LiVSe2 (R3m) by r2SCAN -> conduction-band effective mass 1.05 mₑ
YHBrI (P-3m1), sheet, 3 layers by MS0 -> conduction-band effective mass 1.36 mₑ
Ca3Mg6SbP2As3 (P31m, #157) by PBEsol -> conduction-band effective mass 0.36 mₑ
Al2Se2S (P1, #1) by r2SCAN -> conduction-band effective mass 0.39 mₑ
Sc2S3 (P-3m1, #164) by HSE06+D3 -> conduction-band effective mass 0.64 mₑ
zincblende CdSe (F-43m, #216) by r2SCAN+D3(BJ)-ATM -> conduction-band effective mass 0.10 mₑ [measured: CdSe (F-43m): electron mass 0.119 m_e (film, doped, 10.5 nm, 4.2 K, cyclotron resonance)]
Fr2Li2ZnHgSe4 (C222, #21) by TASK -> conduction-band effective mass 0.27 mₑ
Cs2O8IBr (I-4m2, #119) by r2SCAN -> conduction-band effective mass 0.78 mₑ